Computed values

Compound, Symmetry, Case, measured, Theory, Remark, Result
Sn3Si13, Pm, "Ga substituting for Sn (site 2 of 3), 1 in 6", -, GGA-PBEsol, -, substitution energy -0.32 eV
NiAu2 (110) surface, I4/mmm, thickness t = 6.0 Å, -, r²SCAN, doubtful: it includes the strain energy of another functional's geometry, surface energy γ 1.38 J m⁻²
ZnAs2, P21/c, -, "a = 9.287, b = 7.691, c = 8.01 Å (X-ray diffraction, on the paper's own axes), density = 4.94 g/cm³ (monoclinic)", HSE, -, "lattice parameter along the a axis 9.313 Å; unit-cell edge length b 7.746 Å; c lattice constant 8.060 Å; ρ 5.037 g cm⁻³; average distance from each atom to its closest neighbor 2.433 Å; ∠(a, c) of the conventional cell 102.5 °"
Au3CuIn (001) surface, P2_1/c, thickness t = 4.2 Å, -, r²SCAN, -, average distance from each atom to its closest neighbor 2.673 Å; separation of the film's two opposite outermost atomic planes 3.139 Å; min. internuclear distance 2.587 Å
Cd3Zn4S3Te4, R3m, "P-for-S substitution (site 2 of 3), 1 out of 9", -, PET-OMat-S (machine-learned potential), -, substitution energy 1.47 eV
CoPdNi2, P-6m2, "Zn-for-Pd substitution, 1 out of 9", -, N12, doubtful: it includes the strain energy of another functional's geometry, substitution energy -1.13 eV
LaAuOS, Cmme, "neutral O vacancy, 32-atom cell, from the pure elements", -, r2SCAN+D4, -, E_f 6.56 eV
OsTlOCl4, C2/m, "sheet, 1 layer", -, LDA, doubtful, average DOS within approximately ±0.2 eV of the Fermi level 0.433 states/eV per atom
Ta3B2As, P6_3/mmc, "neutral antisite B on the As sublattice, 36-atom simulation cell, with respect to the elemental phases", -, r²SCAN, -, E_f 1.73 eV
elpasolite Cs2NaYCl6, -, "neutral H interstitial defect, 30 atoms per supercell", -, HISS, -, theoretical largest Eg near the Fermi energy 5.248 eV; theoretical energy of the lowest unoccupied state relative to the highest occupied state 5.248 eV; total spin moment ms of the cell 1 μ_B; largest atomic spin magnetic moment 0.834 μ_B
Fe5Co3Pd2 (101) surface, P4/mmm, thickness t = 10.8 Å, -, GGA-PBEsol, -, surface energy γ 2.54 J m⁻²
Hf4CN, I41md, "(100) surface, 7.5 Å film", -, GGA-PBEsol, -, average DOS within approximately ±0.2 eV of the Fermi level 0.782 states/eV per atom
Ti5TaCo6, Cmmm, -, -, MACE-MPA-0 (machine-learned potential), -, frequency of the lowest Γ-point optical mode (negative values denote imaginary frequencies) 64.00 cm^-1
Li2SrSe2, P-3m1, "neutral Se vacancy, 30-atom cell", -, HSE, -, theoretical largest Eg near the Fermi energy 2.066 eV; theoretical energy of the lowest unoccupied state relative to the highest occupied state 1.459 eV
CaSb, P6_3/mmc, -, -, r2SCAN+SOC, -, theoretical band gap 0.00 eV
orthorhombic CaTiO3, -, "Ag-for-Ti substitution, 1 out of 8", -, r2SCAN+rVV10, doubtful, total spin moment ms of the cell 0.110 μ_B; largest atomic spin magnetic moment 0.041 μ_B